| Formula | Space group | Method | Calculated VBM–CBM gap [eV] | measured |
|---|---|---|---|---|
| trigonal Ag3KS2 | P-3m1 | DD-RSH-CAM with spin-orbit coupling | 3.77 | - |
| monoclinic AuBiO2 | C2/c | DFT-HSE06 | 1.36 | - |
| tetragonal In5Li2 | P4/mmm | DFT-r2SCAN | 0.00 | - |
| orthorhombic InRb2BrCl2 | Immm | DFT-HSE06 | 3.63 | - |
| orthorhombic Ti2LuNaO6 | Pmn21 | GW (G0W0@r2SCAN) | 4.39 | - |
| rhombohedral BiSbTeSe2 | R3m | DFT-HSE06 | 0.99 | BiSbTeSe2 (phase not stated): band gap 0.3 eV (single crystal, approximate, bulk gap of topological insulator) |
| rock-salt MgSe | Fm-3m | DFT-HSE06 | 2.66 | MgSe (zinc blende, F-43m): band gap 4.05 eV (300 K) |
| monoclinic AuCuH2S2 | P2/c | DFT-HSE06 | 2.40 | - |
| monoclinic LiSbO3 | C2/m | DFT-HSE06 | 4.71 | - |
| hexagonal RuLi2N | P6/mmm | DFT-PBE | 0.00 | - |
| Rb2LiAlF6 | Fm-3m | DFT-HSE06 | 9.95 | - |
| cubic IrTlCs2Br6 | Fm-3m | DFT-HSE06 | 2.73 | - |
| rhombohedral BiPb3Rb3O6 | R3 | DFT-HSE06 | 2.85 | - |
| gamma-GaSe | R3m | DD-RSH-CAM with spin-orbit coupling | 2.18 | band gap 2.0 eV |
| D022 Al3Nb | I4/mmm | DFT-r2SCAN | 0.00 | Al3Nb (tI8 (Al3Ti type), I4/mmm): band gap 0 eV (a metal, no gap) |
| tetragonal LiYO2 | I41/amd | DFT-HSE06 | 5.91 | - |
| monoclinic Bi2TlNaS4 | C2/m | DFT-HSE06 | 1.03 | - |
| Cs4Te2Se3S | P1 | r2SCAN+rVV10 | 1.19 | - |
| NaZrReH6 | R3m | DFT-r2SCAN | 0.72 | - |
| tetragonal TaHf2Si2 | P4/mbm | DFT-PBEsol | 0.00 | - |
| BaAuGe | Fmm2 | DFT-r2SCAN | 0.00 | - |
| triclinic NbTa2N3S3 | P-1 | DD-r2SCANH with spin-orbit coupling | 1.49 | - |
| UFe3B2 | P6/mmm | DFT-r2SCAN | 0.00 | - |
| monoclinic ScHg2CsCl6 | Cm | r2SCAN+rVV10 | 2.31 | - |